Computed values

GaAl2As3 (space group C222)
functional: LDA
compression modulus: 76 GPa

MoIr2Al (space group P4/mmm)
functional: HSE06
remark: without LO-TO splitting
highest phonon wavenumber at q = 0 (without LO–TO splitting): 385 cm-1

Ba3SeTe2 (space group P-3m1)
functional: MS2
atomic volume: 41 A^3/atom

CdIn2GeN4 (space group I-42m)
functional: r2SCAN
atomic volume: 14 A^3/atom

Zr2CoAl8 (space group P4/mmm)
functional: HSE06
computed band-gap energy: 0.0 eV

MnNiPdS6 (space group P312)
functional: MS2
remark: not the ground state; doubtful: it includes the strain energy of another functional's geometry
formation energy: -0.4 eV/atom

InGa3P3Sb (space group P3m1), at 3 gigapascals
functional: PBEsol+D3(BJ)
frequency of the lowest Γ-point optical mode (negative values denote imaginary frequencies): 33.34 cm-1

Sr2YAgS4 (space group P2/m)
functional: SevenNet-l3i5 (machine-learned potential)
remark: without LO-TO splitting
highest phonon wavenumber at q = 0 (without LO–TO splitting): 275 cm-1

BaCaCu2AsP (space group C2/m)
functional: PBEsol
atomic volume: 21 A^3/atom

IrAuSn4 (space group P4/mmm)
functional: HSE06
computed band-gap energy: 0.0 eV

La3PSe2 (space group C2/m)
functional: PBEsol
atomic volume: 27 A^3/atom

Ag2In (space group Cm)
functional: HSE06
electronic DOS in a window of about ±0.2 eV centered on the Fermi energy: 0.238 states/eV per atom

TiIn (space group Pmma)
functional: PBEsol
remark: without LO-TO splitting
highest phonon wavenumber at q = 0 (without LO–TO splitting): 225 cm-1

ScGa2AlN4 (space group Amm2)
functional: r2SCAN
maximum distance from Sc to its first-shell neighbors: 2.070 Å

Ti3AuN (space group Pm-3m), +2% biaxial strain in the (001) plane
functional: HISS
mean in-plane stress σ_∥ (positive = tensile): 3.669 GPa

Ti3Ni2Ag3 (space group P-62m)
functional: PBEsol
electronic DOS in a window of about ±0.2 eV centered on the Fermi energy: 0.900 states/eV per atom
G_Hill: 48.82 GPa
VRH-averaged elastic modulus E: 131.7 GPa
C11: 229.8 GPa
C12: 110.6 GPa
C13: 117.6 GPa

Na2Rh (space group Fm-3m)
functional: LDA
electronic DOS in a window of about ±0.2 eV centered on the Fermi energy: 1.910 states/eV per atom
average v_F: 1.335 10⁵ m/s
spin polarization near the Fermi level: -34.82 %
largest local magnetic moment (spin contribution): 0.238 Bohr magnetons

Ti2RhAl3 (space group P3m1)
functional: PBEsol
atomic volume: 16 A^3/atom

Sc3InN4 (space group Cmmm)
functional: r2SCAN
computed band-gap energy: 1.2 eV

MgZn2F6 (space group P-31m)
functional: PBEsol+U
⟨ε_∞⟩: 2.323
n_∞ (orientational average): 1.524
birefringence Δn (n_e − n_o): -0.043

Co3NiSi8 (space group Pm-3m), +4.5% biaxial strain in the (110) plane
functional: MS-B86bl
atomic volume: 13 A^3/atom

HP-bismuth trioxide (space group P31c), +1.6% biaxial (10-10) strain at constant perpendicular cell length
functional: PBEsol
energy relative to the unstrained structure: 2.599 meV atom⁻¹
mean in-plane stress σ_∥ (positive = tensile): 1.598 GPa

gallium orthophosphate (space group I-4)
functional: PBEsol
frequency of the lowest Γ-point optical mode (negative values denote imaginary frequencies): 127.4 cm-1
mean phonon thermal conductivity κ_ph at a temperature of 300 K: 6.081 W/mK
300 K lattice thermal conductivity (LTC) transverse to the c axis: 6.677 W/mK
c-axis lattice thermal conductivity at room temperature: 4.889 W/mK
average lattice thermal conductivity of the isotopically pure crystal at room temperature: 6.094 W/mK

ZnLi2SiS4 (space group Pmn21)
functional: LDA+U
remark: doubtful
hole effective mass m_h* harmonically averaged over directions: 1.264 mₑ

Ca2AuMg (space group P4/mmm)
functional: r2SCAN
formation energy: -0.4 eV/atom

AlScGa (space group P6_3/mmc), in the MgScGa lattice
functional: PBEsol
electronic DOS in a window of about ±0.2 eV centered on the Fermi energy: 0.652 states/eV per atom

B2 PdAl (space group Pm-3m), +2.4% biaxial (001) strain at constant perpendicular cell length
functional: EAM (force field)
remark: without LO-TO splitting
highest phonon wavenumber at q = 0 (without LO–TO splitting): 208 cm-1

A15 Mo3Sn (space group Pm-3n)
functional: PET-MAD-S 1.6 (machine-learned potential)
frequency of the lowest Γ-point optical mode (negative values denote imaginary frequencies): 107.2 cm-1

In2Al3N5 (space group R-3m)
functional: HSE06
computed band-gap energy: 3.6 eV

Fe5Al4Si (space group P4/mmm), under biaxial strain of -1.5% in the (110) plane
functional: PET-OMat-S (machine-learned potential)
remark: without LO-TO splitting
highest phonon wavenumber at q = 0 (without LO–TO splitting): 385 cm-1

FrRuF6 (space group R-3m)
functional: HSE03
remark: without LO-TO splitting
highest phonon wavenumber at q = 0 (without LO–TO splitting): 667 cm-1

lithium aluminum selenide (space group P-4m2)
functional: HSE06
computed minimum direct energy gap: 2.906 eV
expt.: LiAlSe2 (Pna21): band gap = 3.6 eV (powder, optical band gap)